Simulation summary

GGA-PBEsol predicts that orthorhombic silver cadmium aluminum sulfide (AgCd2AlS4) [#39] has an energy relative to the ordered I-42m structure of 33.94 meV atom⁻¹. vdW-DF2 predicts that orthorhombic La-Ni-Cu compound La2NiCu [#38] has a density of electronic states g(E) within roughly 0.2 eV on either side of the Fermi level of 1.030 states/eV per atom and a Fermi velocity averaged over the Fermi surface of 2.921 10⁵ m/s. r²SCAN gives tetragonal Mn-Fe-Al compound Mn4FeAl5 [#123] a magnetic moment of 1.06 Bohr magnetons per atom. OFR2 predicts that monoclinic platinum silver fluoride (PtAgF6) [#12] has a density of electronic states g(E) within roughly 0.4 eV on either side of the Fermi level of 0.571 states/eV per atom. MACE-MPA-0 (machine-learned potential) predicts that rhombohedral yttrium titanium oxide (Y4Ti3O12) [#148] has an elastic tensor component C44 of 89.22 GPa, a Poisson's ratio from the Hill-averaged bulk and shear moduli of 0.301, a polycrystalline longitudinal sound velocity of 7.368 km/s, a transverse sound velocity vt of the polycrystalline aggregate of 3.932 km/s and an elastic Debye temperature θD of 577.0 K. HSE gives cubic lithium magnesium platinum antimonide (LiMgPtSb) [#216] a volume per atom of 16.9 Å³/atom. r²SCAN gives hexagonal C2 S1 Sb1 Zr4 [#187] a density of electronic states g(E) within roughly 0.2 eV on either side of the Fermi level of 0.349 states/eV per atom. HSE gives LuHf2NbO8 [I-4m2] a volume per atom of 13.3 Å³/atom. PET-OMat-S (machine-learned potential) predicts that LiScPdGe [P-43m] has a ΔHf of -0.56 eV/atom. r²SCAN predicts that orthorhombic Ca-Zn compound CaZn [#63] (applied [100]–[010] shear of +1.2%) has a density of electronic states g(E) within roughly 0.2 eV on either side of the Fermi level of 0.748 states/eV per atom, a strain energy per atom of 0.227 meV atom⁻¹ and a τ_shear of 0.228 GPa. SevenNet-0 (machine-learned potential) gives tetragonal cobalt germanide (Co3Ge2) [#123] a ΔHf of -0.08 eV/atom. rVV10 gives triclinic C10 Hg1 Mn2 O10 [#2] ((010)-plane biaxial strain: +1.5%) a lowest zone-centre optic mode frequency (negative when imaginary) of 44.78 cm^-1. GGA-PBEsol predicts that monoclinic Ag1 Ga1 O8 S1 Se1 [#12] (ordering with C2/m symmetry, 100% of pairs unlike) has a median energy of optical transitions of 9.054 eV and an energy relative to the ordered Cm structure of -2.211 meV atom⁻¹. N12 predicts that monoclinic C16H24Br4CuN2 [#5] (in the C16H24Cl4CuN2 lattice) has a highest spin moment of any atom of 0.376 μ_B. SCAN predicts that tetragonal barium yttrium sulfide (BaY2S2) [#139] has a density of electronic states g(E) within roughly 0.2 eV on either side of the Fermi level of 0.806 states/eV per atom. GGA-PBEsol predicts that rhombohedral As1 Cd1 Ga1 Se1 [#160] has a ΔHf of -0.40 eV/atom. GGA-PBEsol gives rhombohedral Mg-Cu-In compound Mg3Cu2In2 [#166] a ΔHf of -0.07 eV/atom. r²SCAN gives hexagonal U-Zn-Ga compound UZnGa [#194] a density of electronic states g(E) within roughly 0.2 eV on either side of the Fermi level of 0.765 states/eV per atom, a near-EF spin polarization of 27.01 % and a highest spin moment of any atom of 2.466 μ_B. GGA-PBEsol predicts that cubic Ba1 Na1 Nb1 O6 Sn1 [#216] has a volume per atom of 13.2 Å³/atom. r²SCAN predicts that TiIr2 [Pnma] has a K0 of 284 GPa. SCAN gives ZrPd3 [Pm-3m] a volume per atom of 15.8 Å³/atom. Experimentally, ZrPd3 (P63/mmc) has a volume of 15.74 Å³/atom (diffraction). r²SCAN predicts that trigonal Ni-Sn compound NiSn4 [#152] has a ρ of 7.734 g/cm³, an average nearest-neighbour interatomic distance of 2.736 Å, a unit cell dimension a of 6.769 Å, a unit-cell parameter c of 8.662 Å and a mean distance d_avg of the 8 nearest atoms from the Ni site of 2.745 Å. PET-OMat-S (machine-learned potential) predicts that RuPd3Ir2Si3 [Ima2] has a ΔHf of -0.52 eV/atom. r²SCAN predicts that TaMoRuCo4Rh [Amm2] (+3% uniaxial strain along [100], other dimensions held) has an average nearest-neighbour interatomic distance of 2.534 Å, a shortest Mo–neighbor distance in the first coordination shell of 2.547 Å and a distance from molybdenum to the furthest atom in its first coordination sphere of 2.683 Å. PET-OMAD-S (machine-learned potential) predicts that cubic Ba-Sr-Ag-Bi compound BaSrAgBi [#216] ((111)-plane biaxial strain: +2%) has a strain energy per atom of 4.575 meV atom⁻¹ and a mean biaxial stress (tension positive) of 1.083 GPa. PBEsol+DMFT gives GdRuGe2 [P21/m] a max. long-lived d moment (PM state) of 0.062 μ_B, a largest unscreened (instantaneous) d-shell local moment of 1.445 μ_B and a ratio of the quasiparticle effective mass to the band mass of 1.043. HSE06+D3(BJ) gives orthorhombic C2 N2 S3 [#62] a calculated energy gap of 3.70 eV. mBEEF gives orthorhombic indium gallium aluminum nitride (InGaAlN3) [#25] (ordering with Pmm2 symmetry, 60% of pairs unlike) a calculated energy gap of 1.57 eV. GGA-PBEsol gives tetragonal S1 Si1 U1 [#129] (+2.4% equibiaxial strain in (001), other strain components zero) an average nearest-neighbour interatomic distance of 2.708 Å, a shortest S–neighbor distance in the first coordination shell of 2.719 Å and a distance from sulfur to the furthest atom in its first coordination sphere of 2.753 Å. OFR2 gives Au5Cd [P-62m] a density of electronic states g(E) within roughly 0.2 eV on either side of the Fermi level of 0.277 states/eV per atom. r²SCAN+D3(BJ) gives triclinic C8H12Cl4N4O2V2 [#2] (at a pressure of 1 GPa) a unit cell dimension a of 6.465 Å, a lattice constant b of 7.464 Å, a unit-cell parameter c of 8.487 Å, a ρ of 1.921 g/cm³, an average nearest-neighbour interatomic distance of 1.325 Å and a shortest Cl–neighbor distance in the first coordination shell of 2.337 Å. Experimentally, C8H12Cl4N4O2V2 (P-1) has a = 7.024, b = 8.139, c = 8.712 Å (single crystal, 120 K, single-crystal X-ray diffraction, on the paper's own axes). PET-OMAD-S (machine-learned potential) predicts that B19 WIr [#51] (uniaxially strained by +2.4% along [001]) has a strain energy per atom of 11.64 meV atom⁻¹ and a tension-positive uniaxial stress of 10.48 GPa.